We ran r²SCAN+SOC on a (100)-oriented IrB surface (space group P4/nmm, No. 129) (thickness t = 12.8 Å) and found that its surface energy γ is 2.4 J/m².
We ran HSE on PtPd3Bi8 (space group R-3, No. 148) (remark: doubtful: it includes the strain energy of another functional's geometry) and found that its heat of formation is -0.3 eV per atom.
We ran GGA-PBEsol on ordered Cs2CaCl2I0.5Br1.5 (space group Amm2, No. 38) and found that its effective mass of electrons is 0.36 m₀.
When a (101)-oriented Mg5Pt3 surface (space group I4/mcm, No. 140) (thickness t = 9.4 Å) is calculated with LDA (remark: doubtful), the density of electronic states g(E) within roughly 0.2 eV on either side of the Fermi level is 0.391 states/eV per atom.
When a neutral Sb-on-Pb antisite (next to 3 Sb) in K2Pb2AsSb (space group P3m1) (24-atom cell) is calculated with HSE, the calculated largest gap near EF is 0.358 eV and the calculated occupied-unoccupied gap is 0.000 eV.
We ran r²SCAN on γ′-Ni3Al (space group Pm-3m) and found that its density of electronic states g(E) within roughly 0.4 eV on either side of the Fermi level is 0.628 states/eV per atom, its spin polarisation in the vicinity of the Fermi level is -50.46 % and its largest atomic spin magnetic moment is 0.328 Bohr magnetons. When it is measured, the ordered moment is 0.075 μB (cubic Cu3Au type (L1_2), for Ni, magnetisation).
When neutral v_{O} (next to 2 Cd and 2 Zn) in MgCdZnO3 (space group P-4m2, No. 115) (48 atoms per supercell) is calculated with r²SCAN, the calculated largest gap near EF is 1.110 eV and the calculated occupied-unoccupied gap is 1.110 eV.
When TiWPt2Si4 (space group P4/mmm, No. 123) is calculated with r²SCAN, the unit cell dimension a is 4.137 Å and the unit-cell edge length c is 6.540 Å.
We ran r²SCAN+rVV10 on neutral F_{i} in TaWSe4 (space group P-6m2, No. 187) (24 atoms per supercell) and found that its maximum host-atom displacement is 0.568 Å.
When Co3Si (space group P63/mmc, No. 194) is calculated with LDA, the density of electronic states g(E) within roughly 0.4 eV on either side of the Fermi level is 1.377 states/eV per atom.
When the (100) surface of Ba2ScO4 (space group I4/mmm) (10.3 Å film) is calculated with HSE, the calculated bandgap energy is 0.0 eV.
We ran TM on a (10-10)-oriented Mg3PtPd2Ga3 surface (space group P-62m, No. 189) (thickness t = 6.0 Å) (remark: doubtful: the k-mesh, or the interpolation on it, may be too coarse) and found that its work function Φ is 4.0 eV.
We ran MVS on a two-dimensional structure of VPt2SSe5 (space group Cm, No. 8) (2-layer stack) and found that its total magnetic moment per atom is 0.1 Bohr magnetons per atom.
When a (10-10)-oriented GdAgSi surface (space group P-62m, No. 189) (thickness t = 12.1 Å) is calculated with r²SCAN, the total magnetic moment per atom is 2.4 Bohr magnetons per atom.
When a two-dimensional structure of PH4I (space group P4/nmm, No. 129) (3-layer stack) is calculated with MACE-MPA-0+D3(BJ) (machine-learned potential), the cleavage energy Ecl is 0.5 J/m².
We ran evGW0@r²SCAN on ordered Mg2AgIn0.5Ga0.5S4 (space group Amm2, No. 38) and found that its strong-absorption edge at α = 10 × 10⁴ cm⁻¹ is 4.400 eV, its power reflection coefficient at 589 nm is 14.00 %, its index of refraction at 589 nm is 2.196, its extinction coefficient κ (λ = 589 nm) is 0.000, its index of refraction at 193 nm is 2.659 and its extinction coefficient κ (λ = 193 nm) is 0.944.
When ordered Mg0.5Zn0.25Cd0.25S0.75Se0.25 (space group Amm2, No. 38) is calculated with WC, the volume is 23 Å³/atom.
When a (11-20)-oriented ZnAlAsS surface (space group R3m, No. 160) (thickness t = 7.8 Å) is calculated with r²SCAN+rVV10 (remark: doubtful: it includes the strain energy of another functional's geometry), the surface energy γ is 0.8 J/m².
When La4PSe3 (space group I4/mmm, No. 139) is calculated with HSE, the calculated bandgap energy is 0.0 eV.
When a (110)-oriented ordered Mg0.5Zn0.5S surface (space group Pmn21, No. 31) (thickness t = 10.1 Å) is calculated with GGA-PBEsol, the calculated bandgap energy is 2.7 eV.
We ran r²SCAN on Ti6Pb2O (space group P-3m1) and found that its unit cell dimension a is 5.977 Å and its unit-cell edge length c is 4.809 Å.
We ran PET-MAD-S 1.6 (machine-learned potential) on Sr4MgIn3 (space group R-3m, No. 166) and found that its VRH shear modulus G is 18.88 GPa, its polycrystalline Young's modulus (Hill) is 46.19 GPa, its stiffness matrix element C11 is 59.60 GPa, its stiffness matrix element C12 is 15.48 GPa, its stiffness matrix element C13 is 8.09 GPa and its stiffness matrix element C33 is 68.12 GPa.
When the (10-10) surface of AgAlSe2 (space group R-3m) (4.3 Å film) is calculated with r²SCAN, the average nearest-neighbor distance ⟨dNN⟩ is 2.500 Å, the slab thickness d between the centres of the outermost atoms is 3.657 Å and the shortest interatomic contact is 2.439 Å.
When the (11-20) surface of AuAgCuIn (space group P3m1) (4.5 Å film) is calculated with r²SCAN, the average nearest-neighbor distance ⟨dNN⟩ is 2.607 Å, the slab thickness d between the centres of the outermost atoms is 3.774 Å and the shortest interatomic contact is 2.372 Å.
We ran HSE on Zn4SnPbGe2As8 (space group C2) and found that its hole effective mass (harmonic mean over directions) is 0.095 m₀ and its energy relative to the composition-weighted average of Zn2SnGeAs4 and Zn2PbGeAs4 in their I-4 forms is 0.944 meV atom⁻¹.
When a two-dimensional structure of CrSeI (space group P21/m, No. 11) (layer number N = 1) is calculated with TM (remark: doubtful: it includes the strain energy of another functional's geometry), the heat of formation is -0.6 eV per atom.
We ran r²SCAN on a (110)-oriented VCrRuGa surface (space group F-43m, No. 216) (thickness t = 6.3 Å) (remark: doubtful) and found that its work function Φ is 4.6 eV.
When Pb substituting for Ge in Be2SnGeP4 (space group I-4) (1 in 4) is calculated with HSE, the calculated largest gap near EF is 1.415 eV and the calculated occupied-unoccupied gap is 1.415 eV.
When V2OF4 (space group C2/c, No. 15) is calculated with r²SCAN, the total magnetic moment per atom is 0.6 Bohr magnetons per atom.
When Al_{Fe} in MnFe (space group P-6m2, No. 187) (substitution level 1/18) is calculated with GGA-PBEsol, the density of electronic states g(E) within roughly 0.4 eV on either side of the Fermi level is 1.186 states/eV per atom.
We ran HSE on a (101)-oriented Sr3Ca4 surface (space group I4/mmm, No. 139) (thickness t = 9.0 Å) (remark: doubtful: it includes the strain energy of another functional's geometry) and found that its surface energy γ is 0.4 J/m².
When CoIrSb2P2 (space group Pc) is calculated with PET-OMat-S+D3(BJ) (machine-learned potential), the volume is 17 Å³/atom.